Computed values

formula  space group  system  functional  remark  result  measured
Ag2GeS2Te  #36  -  LDA  -  hole mass (harmonic mean over directions) 0.118 m_e  -
C10Br8N2  #14  under 3 GPa  optPBE-vdW  doubtful  hole mass (harmonic mean over directions) 2.458 m_e  -
Cd3HgSe4  #25  -  mTASK  -  hole mass (harmonic mean over directions) 0.270 m_e  -
C7H6N2  #4  under 1 GPa  rVV10  doubtful  hole mass (harmonic mean over directions) 5.152 m_e  -
K2CaTiSe4  #2  P-1 atomic arrangement  r2SCAN  -  hole mass (harmonic mean over directions) 0.522 m_e; energy relative to the P2/m order -27.45 meV/atom  -
MgBeHg2Te4  #156  -  PBEsol  doubtful: the gap is so narrow that the bands may be inverted  hole mass (harmonic mean over directions) 0.091 m_e  -
C18H14O2Te2  #2  -  rVV10  -  hole mass (harmonic mean over directions) 0.767 m_e  -
W2MoS4Te2  #8  -  mTASK  -  hole mass (harmonic mean over directions) 0.805 m_e  -
double perovskite MgLa2GeO6  -  -1% equibiaxial strain in (0001)  mBJ  doubtful  hole mass (harmonic mean over directions) 2.005 m_e  -
SNF3  #62  -  vdW-DF-cx  -  hole mass (harmonic mean over directions) 3.073 m_e  -
C2H4S2  #33  [010]–[100] shear strain: +2.25%  r2SCAN+D4  -  hole mass (harmonic mean over directions) 2.879 m_e; shear stress 0.045 GPa  -
HfPtO4  Cmmm  started as Cmmm  rev-vdW-DF2  doubtful  hole mass (harmonic mean over directions) 1.671 m_e  -
SrO  #194  -2% equibiaxial strain in (11-20)  LDA  -  hole mass (harmonic mean over directions) 0.754 m_e; energy relative to the unstrained cell 8.599 meV/atom; mean in-plane stress, positive in tension -4.203 GPa  -
Sc3Cu3SeS5  #157  -  r2SCAN  -  hole mass (harmonic mean over directions) 0.605 m_e  -
C16H22S8  #2  -  rVV10  doubtful  hole mass (harmonic mean over directions) 3.806 m_e  -
K5AuCl4  #12  -  r2SCAN-L  -  hole mass (harmonic mean over directions) 2.399 m_e  -
Ti3Pt2NiSi3  P3m1  -1% uniaxial strain along [11-20]  r2SCAN  -  hole mass (harmonic mean over directions) 1.150 m_e; energy relative to the unstrained cell 1.153 meV/atom; uniaxial stress, positive in tension -2.156 GPa  -
Ca2BiNbO6  #12  -3% [010] uniaxial strain, lateral dimensions fixed  GLLB-SC  -  hole mass (harmonic mean over directions) 0.607 m_e  -
In4AlSb4As  #119  -  r2SCAN  doubtful: the gap is so narrow that the bands may be inverted  hole mass (harmonic mean over directions) 0.054 m_e  -
HgZn3SSe3  #8  -1.2% equibiaxial strain in (001)  PBEsol  -  hole mass (harmonic mean over directions) 0.162 m_e; energy relative to the unstrained cell 1.991 meV/atom; mean in-plane stress, positive in tension -1.066 GPa  -
Cs4Li3AgTi2Te8  #5  -2% equibiaxial strain in (001)  r2SCAN  -  hole mass (harmonic mean over directions) 0.897 m_e; energy relative to the unstrained cell 2.938 meV/atom; mean in-plane stress, positive in tension -0.620 GPa  -
hübnerite (MnWO4)  -  -  PBEsol  -  hole mass (harmonic mean over directions) 0.855 m_e; largest spin moment on one atom 4.309 μB  ordered moment 4.6 μB (for Mn, at a low temperature, by neutron powder diffraction, on a polycrystal)
Rb3NaS2  #115  -  PBEsol  -  hole mass (harmonic mean over directions) 2.406 m_e  -
C14H18Br2N2Pd  #2  under 2 GPa  r2SCAN+D3(BJ)  doubtful  hole mass (harmonic mean over directions) 4.138 m_e  -